{"compound": "Sn2GeSi", "space_group": "Pmm2", "system": "-0.75% biaxial strain in the (100) plane", "method": "r2SCAN meta-GGA", "lattice constant a [Å]": 4.259, "lattice constant b [Å]": 4.263, "lattice constant c [Å]": 6.069, "density [g/cm³]": 5.095, "mean distance to the nearest neighbour [Å]": 2.550, "shortest distance from Ge to its first shell of neighbours [Å]": 2.488}
{"compound": "AuCu2", "space_group": "P-3m1", "method": "DFT (PBEsol)", "volume [Å³/atom]": 13.7}
{"compound": "CrMnS2", "space_group": "P4/mmm", "method": "DFT-LDA", "remark": "doubtful", "volume [Å³/atom]": 13.9}
{"compound": "YGaP2", "space_group": "P3m1", "method": "r²SCAN+rVV10", "mean electron effective mass [m_e]": 0.12}
{"compound": "rutile MgF2", "space_group": "P42/mnm", "system": "-1.2% biaxial strain in the (001) plane", "method": "DFT (PBEsol)", "theoretical smallest direct gap [eV]": 6.972, "experimental value": "unstrained MgF2 (P42/mnm): band gap = 12.4 eV (reflectance)"}
{"compound": "Fe2GeO5", "space_group": "Cmc21", "method": "r2SCAN meta-GGA", "theoretical gap between filled and empty bands at the mesh's k-points, which can be wider than the band gap (0 if under 0.1 eV) [eV]": 1.38}
{"compound": "2H-GaSb", "system": "-3% biaxial strain in the (10-10) plane", "method": "DFT (PBEsol)", "remark": "without LO-TO splitting", "highest zone-center phonon frequency [cm-1]": 235, "experimental value": "unstrained GaSb (zinc blende, F-43m): highest zone-centre phonon = 225.6 cm⁻¹ (Raman scattering)"}
{"compound": "Al2NP", "space_group": "P3m1", "system": "-1.5% biaxial strain in the (0001) plane", "method": "B3LYP", "theoretical band gap [eV]": 0.59}
{"compound": "InGa3Se3S", "space_group": "P3m1", "system": "at 3 GPa", "method": "GW (G0W0@PBEsol)", "theoretical band gap [eV]": 1.43}
{"compound": "NiTiCl6", "space_group": "R3", "system": "-3% biaxial strain in the (0001) plane", "method": "revPBE", "largest spin moment on one atom [μB]": 1.409}
{"compound": "PtNi7Si8", "space_group": "Cm", "system": "+3% uniaxial strain along [010]", "method": "DFT (PBE)", "density of states within about 0.4 eV of the Fermi level [states/eV per atom]": 0.296, "uniaxial stress, positive in tension [GPa]": 2.625}
{"compound": "ZnSiN2", "space_group": "P-6m2", "method": "DFT (PBEsol)", "density [g/cm³]": 4.417, "mean distance to the nearest neighbour [Å]": 1.805, "lattice constant a [Å]": 3.127, "lattice constant c [Å]": 5.393, "mean distance from the Zn site to its 3 nearest neighbours [Å]": 1.805}
{"compound": "NbWS3Se", "space_group": "P3m1", "method": "PBE+D3(BJ)", "volume [Å³/atom]": 18.6}
{"compound": "tetragonal BaTiO3", "system": "+0.8% biaxial strain in the (110) plane", "method": "PBEsol0", "theoretical band gap [eV]": 3.91, "experimental value": "unstrained BaTiO3 (tetragonal, P4mm): band gap = 3.3 eV"}
{"compound": "rock-salt AgBr", "space_group": "Fm-3m", "method": "PW91", "theoretical band gap [eV]": 0.68, "experimental value": "band gap = 2.5 eV (powder, UV-vis diffuse reflectance)"}
{"compound": "PtHgO2", "space_group": "P21/c", "system": "+2% uniaxial strain along [010]", "method": "HSE06@PBE", "theoretical smallest direct gap [eV]": 1.875}
{"compound": "SnPt2Se6", "system": "atomically thin sheet, +2% biaxial strain in its plane", "method": "DFT (PBEsol)", "electron affinity [eV]": 4.47}
{"compound": "Hf4CN3", "space_group": "R-3m", "system": "+3% uniaxial strain along [0001]", "method": "DFT (PBEsol)", "density of states within about 0.2 eV of the Fermi level [states/eV per atom]": 0.268, "energy relative to the unstrained cell [meV/atom]": 11.95, "uniaxial stress, positive in tension [GPa]": 11.12}
{"compound": "NbFeAl", "space_group": "Cm", "method": "DFT (PBE)", "largest spin moment on one atom [μB]": 1.770}
{"compound": "KBe2BO3F2", "space_group": "R32", "method": "DFT (PBEsol)", "mean electron effective mass [m_e]": 0.58}
{"compound": "BaSrTi2O6", "space_group": "P4mm", "system": "+2% biaxial strain in the (110) plane, other dimensions held", "method": "DFT (PBE)", "theoretical smallest direct gap [eV]": 2.282, "experimental value": "BaSrTi2O6 (alloy, Pm-3m): smallest direct gap = 3.96 eV (film, optical transmittance)"}
{"compound": "Pb4S2SeTe", "space_group": "P2/m", "system": "-1.5% biaxial strain in the (001) plane", "method": "HSE06 hybrid DFT", "theoretical smallest direct gap [eV]": 0.456}
{"compound": "SbAlPAs", "space_group": "Pmm2", "system": "at 1 GPa", "method": "PBE+rVV10L", "density of states within about 0.2 eV of the Fermi level [states/eV per atom]": 0.296, "mean Fermi velocity [10⁵ m/s]": 5.609}
{"compound": "MgZn5Sb4", "space_group": "P-42m", "system": "at 3 GPa", "method": "DFT (PBE)", "volume [Å³/atom]": 24.9}